DFT results

LAK gives Al3V3As8 (R3) a magnetic moment of 0.57 μB per atom.
PBE gives Ba2ZrTiO6 (P4/mmm) ((001)-plane biaxial strain: +2.4%) an electron effective mass of 0.67 electron masses.
Experiment gives ZnS (F-43m) a volume of 19.09 Å³/atom (diffraction). PBEsol predicts that zinc-blende ZnS (F-43m) has a volume of 19.3 Å³ per atom.
PW91 predicts that cubic Li3Bi has a bulk modulus of 29 GPa.
SevenNet-0 (machine-learned potential) predicts that KTlF4 (I4/mcm) has a lowest optical phonon at the zone centre (negative if imaginary) of -45.45 cm⁻¹.
PBEsol gives Pd2CoNiTi2Si2 (Pm) a density of 7.541 g/cm³, a mean distance to the nearest neighbour of 2.430 Å, a lattice constant a of 4.957 Å, a lattice constant b of 4.068 Å, a lattice constant c of 5.270 Å and a β of the conventional cell of 91.53 °.
PBE predicts that a nanosheet of HfSTe (remark: doubtful) has an electron affinity of 4.62 eV.
PBE gives MoFeAs8 (P-31c) a formation energy of -0.10 eV per atom.